Simulation summary

Ag2NiBr6 (space group R-3)
functional: r2SCAN+rVV10
largest atomic moment: 1.55 μB
magnetisation: 0.20 T
size of the spin polarisation at Fermi level: 87 %
lead of parallel spins over the best other order: 11 meV per magnetic atom

double perovskite IrFeLa₂O₆
functional: r2SCAN+U
largest atomic moment: 3.91 μB
magnetisation: 0.00 T
lead of parallel spins over the best other order: -10 meV per magnetic atom

Mn₃AgKSe₄ (space group Cmm2)
functional: r2SCAN+rVV10
largest atomic moment: 4.04 μB
magnetisation: 0.00 T
lead of parallel spins over the best other order: -354 meV per magnetic atom

Al₂FeMn (space group Pmmm)
functional: r2SCAN
largest atomic moment: 3.29 μB
size of the spin polarisation at Fermi level: 0.0 %

Y3Mn3Ga2Ge (space group P-62m)
functional: r2SCAN
largest atomic moment: 3.97 μB
magnetisation: 0.00 T
size of the spin polarisation at Fermi level: 0.0 %
lead of parallel spins over the best other order: -150 meV per magnetic atom

TcCr₃O₈ (space group Cmmm)
functional: r2SCAN
largest atomic moment: 2.09 μB
magnetisation: 0.88 T
size of the spin polarisation at Fermi level: 100 %
lead of parallel spins over the best other order: 52 meV per magnetic atom

CuTiSnS4 (space group Imma)
functional: r2SCAN
remark: the magnetic order is undecided
largest atomic moment: 0.37 μB
magnetisation: 0.00 T
lead of parallel spins over the best other order: -2 meV per magnetic atom

Co₂LaAs₂ (space group P4/nmm)
functional: PBE
largest atomic moment: 0.80 μB
magnetisation: 0.10 T
size of the spin polarisation at Fermi level: 0.0 %
lead of parallel spins over the best other order: 2 meV per magnetic atom
expt.: Co2LaAs2 (I4/mmm): net moment 0.176 μB/atom (with 1.98 Co atoms per formula unit, at 10 K, from the magnetisation in a field, on a polycrystal)

Ga₃PdMn₅ (space group P1̄)
functional: r2SCAN
remark: the magnetic order is undecided
largest atomic moment: 3.86 μB
magnetisation: 0.06 T
size of the spin polarisation at Fermi level: 10 %
lead of parallel spins over the best other order: -46 meV per magnetic atom

MoBr₃ (space group P6̄2m)
functional: r2SCAN+rVV10
largest atomic moment: 1.44 μB
magnetisation: 0.21 T

BeMnLi₂P₂ (space group P4/nmm)
functional: r2SCAN+rVV10
largest atomic moment: 3.64 μB
magnetisation: 0.00 T
lead of parallel spins over the best other order: -610 meV per magnetic atom

Li₂Co₂P₃O₁₁ (space group P1)
functional: r2SCAN
largest atomic moment: 2.94 μB
magnetisation: 0.00 T
lead of parallel spins over the best other order: -5 meV per magnetic atom

Ni₃I₂O₁₂ (space group P2)
functional: r2SCAN
largest atomic moment: 1.67 μB
magnetisation: 0.00 T
lead of parallel spins over the best other order: -5 meV per magnetic atom

NbOsRb₂O₆ (space group Fm3̄m)
functional: r2SCAN
largest atomic moment: 1.08 μB
size of the spin polarisation at Fermi level: 0.0 %

RbCr2F6 (space group I-4m2)
functional: r2SCAN+U
largest atomic moment: 3.12 μB
magnetisation: 0.00 T
lead of parallel spins over the best other order: -16 meV per magnetic atom

TiMnCl₅ (space group I4₁/a)
functional: r2SCAN+U
remark: the magnetic order is undecided
largest atomic moment: 4.46 μB
magnetisation: 0.26 T
lead of parallel spins over the best other order: -1 meV per magnetic atom

Ti₂UH₆ (space group R3)
functional: r2SCAN
largest atomic moment: 1.91 μB
magnetisation: 0.37 T
size of the spin polarisation at Fermi level: 47 %
lead of parallel spins over the best other order: 5 meV per magnetic atom

Cu₂PaGe₂ (space group C2/m)
functional: r2SCAN
largest atomic moment: 0.83 μB
magnetisation: 0.00 T
size of the spin polarisation at Fermi level: 0.0 %
lead of parallel spins over the best other order: -13.6 meV per magnetic atom

CrH₂ (space group I4/mmm)
functional: r2SCAN
largest atomic moment: 2.45 μB
magnetisation: 0.00 T
size of the spin polarisation at Fermi level: 0.0 %
lead of parallel spins over the best other order: -9.4 meV per magnetic atom

OsLaBa₂O₆ (space group C2/m)
functional: r2SCAN
largest atomic moment: 1.37 μB
magnetisation: 0.00 T
lead of parallel spins over the best other order: -48 meV per magnetic atom

VPO₄·H₂O (space group C2/c)
functional: r2SCAN
largest atomic moment: 1.51 μB
magnetisation: 0.27 T
lead of parallel spins over the best other order: 1.3 meV per magnetic atom

Cu₅FeBaP₂ (space group P4/mmm)
functional: r2SCAN+rVV10
largest atomic moment: 2.78 μB
magnetisation: 0.00 T
size of the spin polarisation at Fermi level: 0.0 %
lead of parallel spins over the best other order: -93 meV per magnetic atom

Ni₈MnMgLa₂ (space group I4̄2d)
functional: r2SCAN
largest atomic moment: 4.25 μB
magnetisation: 0.43 T
size of the spin polarisation at Fermi level: 70 %
lead of parallel spins over the best other order: 61 meV per magnetic atom

MnLaH₃ (space group P4/mmm)
functional: r2SCAN
largest atomic moment: 2.79 μB
magnetisation: 0.00 T
size of the spin polarisation at Fermi level: 0.0 %
lead of parallel spins over the best other order: -20 meV per magnetic atom

ZnGdSbO (space group P4/nmm)
functional: r2SCAN
largest atomic moment: 6.86 μB
magnetisation: 0.00 T
lead of parallel spins over the best other order: -6 meV per magnetic atom

Sc₂Sb (space group P4/nmm)
functional: PBE
largest atomic moment: 0.25 μB
magnetisation: 0.05 T
size of the spin polarisation at Fermi level: 14 %
lead of parallel spins over the best other order: 1 meV per magnetic atom

Li2CoF4 (space group Cmmm)
functional: PBE
largest atomic moment: 2.52 μB
magnetisation: 0.00 T
lead of parallel spins over the best other order: -1 meV per magnetic atom

GaZnNiMn₃ (space group Immm)
functional: r2SCAN
largest atomic moment: 3.75 μB
magnetisation: 1.72 T
size of the spin polarisation at Fermi level: 10 %
lead of parallel spins over the best other order: 25 meV per magnetic atom

Gd6CoBi2 (space group P-62m)
functional: r2SCAN
largest atomic moment: 7.54 μB
magnetisation: 2.16 T
size of the spin polarisation at Fermi level: 7 %

NaV2SiO6 (space group Cc)
functional: r2SCAN+U
largest atomic moment: 1.49 μB
magnetisation: 0.31 T
lead of parallel spins over the best other order: 15 meV per magnetic atom

CuMn₂KP₂ (space group I4/mmm)
functional: r2SCAN
largest atomic moment: 3.86 μB
magnetisation: 0.00 T
lead of parallel spins over the best other order: -478.9 meV per magnetic atom

Rh2CrGe (space group Fm-3m)
functional: PBE
largest atomic moment: 2.86 μB
magnetisation: 0.80 T
size of the spin polarisation at Fermi level: 65 %
lead of parallel spins over the best other order: 18 meV per magnetic atom